DFT results

BaSrHf2O6 (P4/mmm), +3% biaxial strain in the (001) plane by GGA-PBEsol (remark: doubtful) → energy relative to the unstrained cell 28.31 meV/atom
low-temperature Na2Ti3Cl8 by GGA-PBEsol → formation energy -1.64 eV per atom
β-quartz SiO2, +3% uniaxial strain along [0001], other dimensions held by non-SCC DFTB (tight binding) → energy relative to the unstrained cell 7.645 meV/atom, uniaxial stress, positive in tension 6.206 GPa
Pb2HfZrO6 (P4/mmm) by SevenNet-0 (machine-learned potential) → volume 14.6 Å³ per atom
t-HfO2, +0.8% uniaxial strain along [100] by r²SCAN → lattice constant c 5.199 Å, density 10.48 g/cm³, mean distance to the nearest neighbour 2.059 Å, shortest distance from O to its first shell of neighbours 2.055 Å, longest distance from O to its first shell of neighbours 2.067 Å, mean transverse strain -0.272 % [measured: unstrained HfO2 (tetragonal, P42/nmc): density 10.01 g/cm³ (theoretical density)]
MoWO6 (P4/mmm), +1% biaxial strain in the (001) plane by GGA-PBE → theoretical band gap 0.17 eV
Ca3CTe (Pm-3m), -1.5% uniaxial strain along [001] by PET-MAD-S 1.6 (machine-learned potential) → lowest optical phonon at the zone centre (negative if imaginary) 87.27 cm⁻¹
rhombohedral barium strontium titanium oxide (BaSrTi2O6) (R3m), +2% biaxial strain in the (0001) plane, other dimensions held by HSEsol → theoretical band gap 3.71 eV [measured: Ba0.5Sr0.5TiO3 (alloy, Pm-3m): optical gap 3.05 eV (film, spin-coated at 5500 rpm on Si, annealed at 850 C, Tauc plot from reflectance)]
orthorhombic ThGa intermetallic (Pnma) by rVV10+SOC → volume 26.2 Å³ per atom [measured: volume 25.58 Å³/atom (diffraction)]
rhombohedral chromium iron silicide (Cr3FeSi4) (R3), +3.6% biaxial strain in the (0001) plane by MACE-MPA-0 (machine-learned potential) → volume 12.7 Å³ per atom
GeSiS2Se2 (C2), C2 order with 67% unlike pairs by r²SCAN → volume 25.3 Å³ per atom
LiGa (Fd-3m), on the lattice of LiAl by GGA-PBEsol → mean distance to the nearest neighbour 2.745 Å, mean distance from the Ga site to its 8 nearest neighbours 2.745 Å
hexagonal YAg5 intermetallic (P6/mmm) by GGA-PBEsol → density of states at the Fermi level 0.496 states/eV per atom
tetragonal InHF2 (P4/mmm), -2.4% biaxial strain in the (001) plane by GGA-PBE → mean electron effective mass 0.30 electron masses
monoclinic Al6P4AsSb (Cm) by SevenNet-0 (machine-learned potential) (remark: without LO-TO splitting) → highest zone-center phonon frequency 415 cm⁻¹
Ge8S2Se5Te (Pm), -2% uniaxial strain along [100] by rev-vdW-DF2 → mean electron effective mass 0.29 electron masses
indium gallium telluride (InGa5Te6), isolated sheet by r²SCAN → electron affinity 3.51 eV
CuAu-ordered InGaSb2 (P-4m2) by PET-OMat-S (machine-learned potential) → formation energy -0.11 eV per atom
α-GeSe (Pnma) by rev-vdW-DF2 → formation energy -0.25 eV per atom [measured: formation enthalpy -50.3 kJ/mol (298.15 K)]
rhombohedral scandium aluminum gallium nitride (ScAlGa2N4) (R3m) by vdW-DF → volume 10.3 Å³ per atom
rhombohedral titanium iron oxide (TiFe3O6) (R3) by GGA-PBEsol → lattice constant a 4.919 Å, lattice constant c 13.84 Å, density 5.351 g/cm³, mean distance to the nearest neighbour 1.921 Å
CoNiCu (P3m1) by GGA-PBE → net magnetic moment 0.69 μB per atom
L12 VRh3, +2.4% uniaxial strain along [001], other dimensions held by LDA → theoretical band gap 0.00 eV
Co4NiIrCu2 (P2/m) by PET-OMat-S (machine-learned potential) → lowest optical phonon at the zone centre (negative if imaginary) 79.87 cm⁻¹
Ca3SeTe2 (P-6m2) by r²SCAN → lattice constant a 4.338 Å, lattice constant c 11.31 Å, density 4.092 g/cm³, mean distance to the nearest neighbour 3.114 Å
rhombohedral Sn5Bi3 intermetallic (R3m) by GGA-PBEsol → volume 29.6 Å³ per atom
Hf2Ag (I4/mmm) by r²SCAN → density of states within about 0.2 eV of the Fermi level 0.355 states/eV per atom, mean Fermi velocity 5.061 10⁵ m/s
orthorhombic molybdenum antimonide (MoSb2) (Pnnm), on the lattice of CrSb2 by GGA-PBEsol → density of states within about 0.2 eV of the Fermi level 0.778 states/eV per atom
rhombohedral hafnium titanium nitride (Hf3TiN4) (R-3m), +2.4% biaxial strain in the (10-10) plane by PW91 → density of states within about 0.2 eV of the Fermi level 0.347 states/eV per atom
PbCdTe2 (R-3m) by r²SCAN → volume 31.4 Å³ per atom
orthorhombic titanium palladium germanide (TiPdGe2) (Pmn21) by PET-OMat-S (machine-learned potential) → lowest optical phonon at the zone centre (negative if imaginary) 35.22 cm⁻¹
monoclinic B3N2P (Cm) by mBJ → theoretical smallest direct gap 2.777 eV